Calculated properties

compound, space group, case, theory, remark, result, lab value
MgCaGe2P4, "I-4, #82", -, HSE, -, m_e* 0.26 m_e, -
CaCoNiSi2, P42/mmc, -, r²SCAN, -, mean density of states in a window of roughly ±0.2 eV centred on E_F 0.690 states/eV per atom, -
Sr2AgO2Br, R-3m, -, SOGGA, doubtful, reciprocal of the direction-averaged inverse hole effective mass 5.027 m_e, -
MoS2, "R-3m, #166", -, rev-vdW-DF2, -, mean density of states in a window of roughly ±0.2 eV centred on E_F 0.432 states/eV per atom; mean Fermi velocity ⟨v_F⟩ 3.741 10⁵ m/s, -
RhSrBaH5, "Imm2, #44", under uniaxial strain of +1.2% in the [100] direction, EV93, doubtful, m_e* 0.79 m_e, -
Sr4Au4AsPBi2, "P3m1, #156", -, r²SCAN, -, cell volume per atom 27 Å3/atom, -
ZnPd2Cd, "Fm-3m, #225", -, GGA-PBEsol, -, formation energy -0.4 eV atom⁻¹, -
GaCu2AsSe4, "I-4, #82", -, PET-OMat-S+D3(BJ) (machine-learned potential), -, elastic constant C11 72.40 GPa; elastic constant C12 60.14 GPa; elastic constant C13 58.93 GPa; elastic constant C33 81.15 GPa; elastic constant C44 -33.47 GPa, -
CoKBr3, "P63/mmc, #194", ferromagnetic, GGA-PBEsol, -, cell volume per atom 27 Å3/atom, -
V3TaO8, "R-3, #148", -, GGA-PBEsol, -, formation energy -2.4 eV atom⁻¹, -
Ga2Co4WMg, "P4/mmm, #123", -, LAK, doubtful: it includes the strain energy of another functional's geometry, formation energy 0.0 eV atom⁻¹, -
Cd4Sn2STe5, P3m1, -, r²SCAN, without LO-TO splitting, ω_max(Γ) 184 1/cm, -
Cu4Zr6LuY, "I4mm, #107", -, GGA-PBEsol, -, formation energy -0.1 eV atom⁻¹, -
IrSc3O6, "R-3, #148", (0001) in-plane biaxial strain of +1%, GGA-PBEsol, -, reciprocal of the direction-averaged inverse hole effective mass 2.424 m_e; strain energy E_s 1.322 meV per atom; mean in-plane stress σ_∥ (positive = tensile) 1.930 GPa, -
Ti2ZnGa, P4/mmm, -, AM05, -, formation energy -0.4 eV atom⁻¹, -
AlAgGeS4, "P1, #1", -, PBE0, -, strong-absorption onset (α = 10 μm⁻¹) 3.639 eV; R(589 nm) 17.70 %; index of refraction at 589 nm 2.452; extinction coefficient at 589 nm 0.025; index of refraction at 193 nm 2.557; extinction coefficient at 193 nm 1.142, -
NiTe2, "Pa-3, #205", lattice fixed to that of PdTe2, GGA-PBEsol, -, bulk elastic modulus 46 GPa, unstrained NiTe2 (P-3m1): bulk modulus = 53.3 GPa (synchrotron powder XRD at room temperature)
Pd4ZrHf2Ge2Si2, "Immm, #71", lattice fixed to that of Hf2ZrNi4Ge2Si2, HSE, -, calculated E_g 0.0 eV, -
GaHgLa, "P63/mmc, #194", -, GGA-PBEsol, -, cell volume per atom 24 Å3/atom, -
Pt10TiZrP2, "I4/mmm, #139", -, PET-MAD-S 1.6 (machine-learned potential), -, bulk elastic modulus 195 GPa, -
Mn3MgTe4, "P-43m, #215", -, r²SCAN, not the ground state, net magnetization 1.9 μ_B/atom, -
CuSnSi2O6, R-3, -, rev-vdW-DF2, -, mean density of states in a window of roughly ±0.4 eV centred on E_F 0.344 states/eV per atom, -
ferroelectric LiTaO3, R3c, -1% uniaxial strain along [1-100], TASK, -, reciprocal of the direction-averaged inverse hole effective mass 2.354 m_e, -
InWCa2O6, "Fm-3m, #225", pressure: 4 GPa, MACE-MPA-0 (machine-learned potential), -, cell volume per atom 13 Å3/atom, -
C14H18Br2At2N2, "P-1, #2", -, DFT-LDA, doubtful: it includes the strain energy of another functional's geometry, formation energy -0.2 eV atom⁻¹, -
VTaHf2Si4, "Pmm2, #25", -, GGA-PBEsol, -, formation energy -0.4 eV atom⁻¹, -
PbMgLi2S4, "I-4, #82", -, GGA-PBEsol, -, cell volume per atom 23 Å3/atom, -
SnIn, "P-6m2, #187", -, GGA-PBEsol, -, cell volume per atom 26 Å3/atom, -
Al2PAs, R-3m, -, GGA-PBEsol, -, polycrystalline transverse sound velocity 3.593 km s⁻¹; Debye temperature from elastic wave velocities 422.5 K, -
SrNaSb, "P63/mmc, #194", -, HSE, -, formation energy -0.9 eV atom⁻¹, -
Pb3GeSe4, "R-3m, #166", -, r²SCAN, -, formation energy -0.5 eV atom⁻¹, -
Sn4Au4YLa3, "C2/m, #12", -, PET-OMat-S (machine-learned potential), -, lowest zone-center optical phonon frequency (negative if imaginary) -49.63 1/cm, -